DFT results

r²SCAN predicts that rhombohedral CdHf(BO₃)₂ (#148) has a calculated bandgap of 4.57 eV.

HSE gives monoclinic Rb₄H₂ClF (#10) a calculated bandgap of 4.25 eV.

r²SCAN gives monoclinic Au₂InSn₂ (#11) a calculated bandgap of 0.00 eV.

HSE gives orthorhombic KBeMnS₃ (#63) a calculated bandgap of 1.22 eV.

HSE predicts that orthorhombic Dy₄GaSbS₉ (#41) (remark: 4f levels left out) has a calculated bandgap of 3.14 eV. In experiments on Dy4GaSbS9 (Aea2), the band gap is 2.58 eV (orthorhombic).

HSE predicts that rhombohedral CsIO₃ (#160) has a calculated bandgap of 4.30 eV. When CsIO3 (R3m) is measured, the band gap is 4.2 eV (powder).

HSE gives trigonal CaTbInBr₆ (#163) (remark: 4f levels left out) a calculated bandgap of 3.76 eV.

HSE predicts that monoclinic TlCaF₅ (#15) has a calculated bandgap of 5.32 eV.